Computed values

DFT-LDA gives ZrNiAl-type LaPtSn a calculated E_gap of 0.00 eV.

SevenNet-0 (machine-learned potential) predicts that W2MoGe3Si3 (space group Cm) (-0.75% uniaxial strain along [001]) has a cell volume per atom of 14.5 A^3/atom.

MACE-MPA-0+D3(BJ) (machine-learned potential) predicts that rhombohedral YAlO3 (space group R32) has a Voigt–Reuss–Hill shear modulus of 78.50 GPa, an E_Hill of 205.8 GPa, an elastic stiffness c11 of 317.7 GPa, an elastic stiffness c12 of 145.2 GPa, an elastic stiffness c13 of 122.2 GPa and an elastic stiffness c33 of 238.1 GPa.

DFT (PBEsol) predicts that tetragonal Sr2TiPbO6 (space group P4/mmm) (at 2.5 gigapascals) has a cell volume per atom of 13.2 A^3/atom.

DFT (PBE) gives Ta2Mo2CN3 (space group C2/m) a cell volume per atom of 10.4 A^3/atom.

PBE0@PBE gives trigonal KZnLaH6 (space group P3m1) (under +1.5% shear between [0001] and [1-100]) a calculated E_gap of 3.54 eV.

PET-OMat-S (machine-learned potential) gives tetragonal TaNiAl2 (space group I4/mmm) (remark: without LO-TO splitting) a highest-frequency Γ mode without LO–TO splitting of 314 cm-1.

DFT (PBE) gives C15 SrPd2 a cell volume per atom of 20.7 A^3/atom. Experimentally, SrPd2 (Fd-3m) has a volume of 19.77 Å³/atom (diffraction).

DFT (PBEsol) predicts that tetragonal MgHgS2 (space group P-4m2) (-3.6% biaxial strain in (001), no Poisson relaxation) (remark: doubtful) has a relative permittivity ε_r (electronic contribution, averaged over directions) of 6.298 and a mean long-wavelength refractive index of 2.510.

HSE06@PBE gives rhombohedral BiAlO3 (space group R3c) (started as R3c) a calculated E_gap of 4.05 eV.

DFT (r2SCAN) predicts that GeBi2S2Te2 (space group Cm) has a m_e* of 0.17 m0.

DFT (PBE) predicts that tetragonal BaFe2As2 (space group I4/mmm) (+2% biaxial strain in the (001) plane) has a DOS within ~0.2 eV of E_F of 0.534 states/eV per atom.